Calculated properties

1. cubic CrIr<sub>3</sub> in Pm-3m, cubic: DFT-r2SCAN (remark: without LO-TO splitting) highest-frequency Γ mode without LO–TO splitting 195 cm⁻¹
2. anti-NiAs-type NbN: DFT-r2SCAN (remark: without LO-TO splitting) highest-frequency Γ mode without LO–TO splitting 664 cm⁻¹
3. ScCoSi in Pnma: DFT-r2SCAN (remark: without LO-TO splitting) highest-frequency Γ mode without LO–TO splitting 410 cm⁻¹
4. rhombohedral Mg<sub>2</sub>CrV<sub>3</sub>O<sub>8</sub> in R-3, rhombohedral: r2SCAN+U (remark: without LO-TO splitting) highest-frequency Γ mode without LO–TO splitting 678 cm⁻¹
5. rhombohedral AlIrF<sub>6</sub> in R-3, rhombohedral: DFT-r2SCAN (remark: without LO-TO splitting) highest-frequency Γ mode without LO–TO splitting 668 cm⁻¹
6. tetragonal perovskite NaTaO<sub>3</sub>: DFT-r2SCAN (remark: has imaginary modes; without LO-TO splitting) highest-frequency Γ mode without LO–TO splitting 921 cm⁻¹
7. rhombohedral ordered CdTe<sub>0.5</sub>Se<sub>0.5</sub> in R3m, rhombohedral: r2SCAN+rVV10 (remark: without LO-TO splitting) highest-frequency Γ mode without LO–TO splitting 178 cm⁻¹
8. orthorhombic ZrTe<sub>5</sub> in Cmcm, orthorhombic: r2SCAN+rVV10 (remark: without LO-TO splitting) highest-frequency Γ mode without LO–TO splitting 234 cm⁻¹; vs experiment: ZrTe5 (Cmcm): highest zone-centre phonon 235 cm⁻¹ (film, Raman)